First-principles data

SnIrTa (space group F-43m, no. 216) / mBJ / calculated difference between the lowest direct gap and the fundamental band gap in mBJ: 0.59 eV
CrLiO2 (space group Fd-3m, no. 227) / DFT-r2SCAN / modulus of rigidity: 91.8 GPa / Young's modulus E: 228 GPa
GdKGeS4 (space group P2_1, no. 4) / DFT-PBE / calculated smallest direct gap: 1.70 eV
La2Sb (space group I4/mmm, no. 139) / r2SCAN+rVV10 / E_f: -1.09 eV/atom; vs experiment: formation enthalpy -293.8 kJ/mol (300 K, direct-reaction isoperibol calorimetry)